Simulation summary

tetragonal Ca2Ba2As2O (I4/mmm) was studied in MACE-MPA-0 (machine-learned potential), where its formation energy per atom equals -1.75 eV/atom.
hexagonal AlScLa2O6 (P-6m2) was studied in HSE06, where its conduction-band effective mass equals 0.55 m_0.
cubic PuGe3 (Pm-3m) was studied in r2SCAN (remark: not the ground state), where its volume equals 19.4 Å³/atom.
Within PBEsol, La4PdO7 (C2/m) is found to have a conduction-band effective mass of 0.47 m_0.
Within r2SCAN, RhPt3Cu2Al3 (Pmm2) is found to have a DOS near EF (about ±0.2 eV) of 0.410 states/eV per atom.
Within r2SCAN, Hf2Mn4Al3 (P-3m1) (spins ferromagnetic) is found to have a formation energy per atom of -0.16 eV/atom.
Within r2SCAN, tetragonal Ga4Zn3Sr2Si (P-4m2) ((001) biaxial strain, ε = +0.8%) (remark: doubtful) is found to have a DOS near EF (about ±0.2 eV) of 0.263 states/eV per atom and an E(ε) − E(0) of 0.631 meV atom⁻¹.
Within rVV10, triclinic C7H5Cl2NO2 (P-1) (remark: doubtful) is found to have a conduction-band effective mass of 3.47 m_0.
monoclinic C5H8NO3PS (P21/c) (pressure: 1.5 GPa) was studied in LDA (remark: doubtful), where its directionally averaged hole effective mass (harmonic mean) equals 3.895 m_0.
Within r²SCAN+SOC, monoclinic PbAg4 (C2/m) (remark: doubtful: the cells may differ in a second way, such as a distortion that only some of them made, so their differences needn't come from the stated change) is found to have a DOS near EF (about ±0.2 eV) of 0.249 states/eV per atom.
IrRh2Co2Ni3 (Fmmm) was studied in r2SCAN, where its magnetization M equals 1.05 μB/atom.
Within EAM (force field), orthorhombic MoW5Ta (Fmm2) ((001) biaxial strain, ε = -3%) is found to have a volume of 15.5 Å³/atom.
trigonal Mo4Cr2Ta3 (P-3m1) (uniaxially strained by +2.25% along [1-100], zero transverse strain) was studied in PBEsol, where its DOS near EF (about ±0.2 eV) equals 0.589 states/eV per atom, its E(ε) − E(0) equals 8.350 meV atom⁻¹ and its applied uniaxial stress (σ > 0 for tension) equals 7.606 GPa.
cubic ZnRh7 (Fm-3m) was studied in PBEsol (remark: doubtful), where its DOS near EF (about ±0.2 eV) equals 1.171 states/eV per atom.
tetragonal Ti2SiSbTe2 (P-4m2) (at the lattice parameters of Ti2SiAsTe2) was studied in HSE06+D3(BJ), where its stiffness matrix element C33 equals 47.65 GPa, its stiffness matrix element C44 equals 52.63 GPa and its Poisson's ratio νH in the Hill approximation equals 0.236.
Within rVV10, orthorhombic germyl chloride (Cmc21) (pressure: 4 GPa) (remark: doubtful) is found to have a directionally averaged hole effective mass (harmonic mean) of 0.959 m_0.
Within r2SCAN, tetragonal Al4Ta3 (I4/mmm) is found to have a DOS near EF (about ±0.2 eV) of 0.647 states/eV per atom.
TiNb3O8 (P-3m1) was studied in r²SCAN+D3(BJ), where its mass per unit volume equals 5.066 g/cm^3, its ⟨dNN⟩ equals 2.034 Å, its lattice parameter a equals 6.222 Å, its unit-cell parameter c equals 4.444 Å and its average distance from the O site to its 3 nearest neighbors equals 2.042 Å.
As measured, Co2Si (Pnma) has a band gap of 0 eV (metallic, no gap). cubic dicobalt silicide (Fm-3m) was studied in r²SCAN-L, where its calculated Eg equals 0.00 eV.
tetragonal CoLaGe (I41md) was studied in r2SCAN, where its mass per unit volume equals 7.172 g/cm^3, its ⟨dNN⟩ equals 2.582 Å, its lattice parameter a equals 4.281 Å, its unit-cell parameter c equals 13.67 Å and its average distance from the Ge site to its 3 nearest neighbors equals 2.379 Å.
In experiments on C4H3Cl2NS (P21/c) at ambient pressure, the volume is 15.05 Å³/atom (293 K, diffraction). C4H3Cl2NS (P21/c) (at 6 GPa) was studied in LDA, where its volume equals 10.7 Å³/atom.
tetragonal GaNiCo2 (P4/mmm) (parallel (FM) spin order) was studied in PBEsol, where its DOS near EF (about ±0.4 eV) equals 1.229 states/eV per atom, its spin polarization around the Fermi energy equals -66.80 % and its highest spin moment of any atom equals 1.358 μB.
orthorhombic GaAuSr2 (Amm2) was studied in r2SCAN, where its volume equals 30.6 Å³/atom.
Within r²SCAN+rVV10, hexagonal Co6HfGe6 (P6/mmm) ((10-10) biaxial strain, ε = +1.6%) is found to have a DOS near EF (about ±0.4 eV) of 0.607 states/eV per atom.